GW (G₀W₀@LDA) gives HfSnO4 (Cmmm) (applied [010]–[001] shear of +3%) a calculated smallest direct gap of 4.240 eV. optB88-vdW gives vacancy-ordered double perovskite Cs2PtBr6 a calculated smallest direct gap of 1.032 eV. In experiments on Cs2PtBr6 (Fm-3m), the optical gap is 1.88 eV (powder). GW (G₀W₀@PBE) gives rhombohedral BaTiO3 (-0.5% uniaxial strain parallel to [0001]) a calculated smallest direct gap of 4.677 eV. In experiments on unstrained BaTiO3 (tetragonal, P4mm), the smallest direct gap is 3.13 eV (single crystal, 298 K, from k^2 extrapolation, optical absorption edge). PBE0@PBE gives GaAlO3 (Cm) (-2.25% biaxial strain in the (100) plane, other dimensions held) a calculated smallest direct gap of 6.236 eV. Experiment gives GaAlO3 (alloy, R-3c) a band gap of 6.45 eV (film, XPS energy-loss onset). GW (G₀W₀@PBEsol) predicts that GaNbO4 (P-4m2) has a calculated smallest direct gap of 3.690 eV. PBE0@PBE gives Cs2AgYF6 (Fm-3m) (in the unit cell of Cs2NaYF6) a calculated smallest direct gap of 6.488 eV. hybrid DFT (HSE06) gives GaN (P63/mmc) a calculated smallest direct gap of 3.023 eV. Measurements on GaN (hexagonal, P63mc) find a band gap of 3.4 eV. DFT-PBEsol gives LiCuB2C2 (P-3m1) a calculated smallest direct gap of 1.014 eV. DFT-PBEsol gives SnGe2SeTe2 (P3m1) (ε_biax = +0.75% in the (0001) plane) a calculated smallest direct gap of 0.322 eV. rSCAN gives Ba2TiSnO6 (Fm-3m) (at 4 GPa) a calculated smallest direct gap of 3.555 eV. GW (G₀W₀@PBE) predicts that InAlP2 (P-4m2) has a calculated smallest direct gap of 2.452 eV. Experimentally, Al0.5In0.5P (alloy, F-43m) has a smallest direct gap of 2.61 eV (film, 6e+17 carriers per cm³, p-type cladding layer in laser structure, photoreflectance). HSE06@PBE gives ordered Ge0.125Si0.875C (P3m1) a calculated smallest direct gap of 4.386 eV.